Calculated properties

We ran HSE06@PBE on trigonal MoO6SnSr (space group P312, trigonal) and found that its calculated band gap is 3.80 eV.

We ran HSE06 on argutite (germanium dioxide) and found that its calculated smallest direct gap is 3.300 eV. When it is measured, the band gap is 4.6 eV (rutile, single crystal, spectroscopic ellipsometry).

When monoclinic Ge4Si2Ti2W (space group C2, monoclinic) (+2.4% uniaxial strain parallel to [010]) is calculated with MACE-MPA-0 (machine-learned potential), the energy relative to the unstrained cell is 5.868 meV/atom and the uniaxial stress, positive in tension is 4.943 GPa.

When monoclinic GeSi2 (space group Cm, monoclinic) (+2% uniaxial strain parallel to [100]) is calculated with PBEsol, the longest distance from Ge to its first shell of neighbours is 2.480 Å and the mean transverse strain is -0.453 %.

We ran PBEsol on Cr2OSI2 (space group Pmm2) and found that its net moment is 1.00 μB per atom.

When YInAlN3 (space group P4mm) (at 12 GPa) is calculated with HSE03 (remark: doubtful: the step to a band edge, which was taken from another method's bands, may not hold here), the calculated band gap is 0.46 eV.

When a sheet of PdS6Ta2 (in-plane εxx = εyy = +0.8%) is calculated with LDA, the density of states within about 0.2 eV of the Fermi level is 0.159 states/eV per atom, the energy relative to the unstrained cell is 1.490 meV/atom and the mean in-plane stress, positive in tension is 0.947 N/m.

When a sheet of MoSeTe (+1.5% uniaxial strain in its plane, at right angles to a shortest lattice vector) is calculated with PBEsol, the energy relative to the unstrained cell is 2.209 meV/atom and the uniaxial stress, positive in tension is 1.386 N/m.

When trigonal AsBrZn2 (space group P3m1, trigonal) (-1.5% equibiaxial strain in (11-20)) is calculated with LDA, the strain normal to the (11-20) plane is 1.395 %.

We ran PBE on monoclinic C3HfMoTa (space group C2/m, monoclinic) and found that its density is 12.01 g/cm³, its mean distance to the nearest neighbour is 2.230 Å, its lattice constant a is 5.502 Å, its lattice constant b is 9.517 Å, its lattice constant c is 5.510 Å and its β of the conventional cell is 109.5 °.

When rhombohedral AlGaO6Zn3 (space group R3m, rhombohedral) is calculated with PBE, the volume is 11.2 Å³ per atom.

When orthorhombic In2La (space group Imma, orthorhombic) is calculated with optB88-vdW, the volume is 29.0 Å³ per atom.